| formula | space group | case | method | remark | result | expt. |
|---|---|---|---|---|---|---|
| SnCSi3 | Cm | - | PET-OMAD-S (machine-learned potential) | - | transverse acoustic velocity vT in polycrystalline form 3.762 km/s; θD from elastic constants 477.5 K | - |
| WTiC2 | P31m | - | r2SCAN+SOC | - | atomic volume 11.2 Å^3/atom | - |
| Ti2HfC3 | Immm, #71 | - | PET-OMat-S (machine-learned potential) | - | bulk modulus B0 245 GPa | - |
| Au2B | P63/mmc, #194 | - | SevenNet-0 (machine-learned potential) | doubtful: it relaxed to a cell whose proportions differ from the given one's by over 8% | heat of formation 0.59 eV per atom | - |
| ScCu2 | P6/mmm, #191 | - | DFT-LDA | - | density of states N(E) averaged over approximately EF ± 0.2 eV 0.710 states/eV per atom; mean carrier speed at the Fermi energy 4.451 10⁵ m/s | - |
| 1T-palladium diselenide | P-3m1, #164 | - | PET-MAD-S 1.6 (machine-learned potential) | - | atomic volume 20.2 Å^3/atom | PdSe2 (Pbca): volume = 21.20 Å³/atom (diffraction) |
| ordered CsMg0.5Cd0.5Br3 | Fm-3m, #225 | - | hybrid DFT (HSE06) | - | calculated electronic band gap 2.72 eV | - |
| Mg3PBr3 | Pm-3m | - | DFT-LDA | - | atomic volume 22.0 Å^3/atom | - |
| W5TiN6 | P3m1 | - | rMS-RPBEl | - | heat of formation -0.04 eV per atom | - |
| CuAgCoBr4 | I-4, #82 | under uniaxial strain of +3% in the [110] direction | PBE0 | - | maximum site-projected spin moment 2.658 Bohr magnetons; energy difference ΔE with respect to the unstrained lattice 1.221 meV per atom; uniaxial stress (tension positive) 0.450 GPa | - |
| InGeTe2 | R-3m | +1.5% biaxial strain in the (0001) plane | PET-OMAD-S (machine-learned potential) | - | energy difference ΔE with respect to the unstrained lattice 2.380 meV per atom; average in-plane normal stress (+ tensile, − compressive) 0.924 GPa | - |
| InAuNiSn | P3m1 | -0.75% biaxial strain in the (11-20) plane | DFT (r2SCAN) | - | atomic volume 19.5 Å^3/atom | - |
| ordered LiSn0.5Ge0.5S2 | I-42m, #121 | - | DFT-LDA | - | atomic volume 19.1 Å^3/atom | - |
| γ-SrRh2As2 | - | - | AM05 | - | heat of formation -0.78 eV per atom | - |
| wolframite-type indium orthovanadate | - | under biaxial strain of -1.5% in the (100) plane | DFT (PBEsol) | - | atomic volume 10.8 Å^3/atom | unstrained InVO4 (Cmcm): volume = 13.53 Å³/atom (diffraction) |
| zinc monoxide | - | under biaxial strain of -1.2% in the (10-10) plane | DFT (r2SCAN) | - | energy difference ΔE with respect to the unstrained lattice 1.968 meV per atom; average in-plane normal stress (+ tensile, − compressive) -2.218 GPa | - |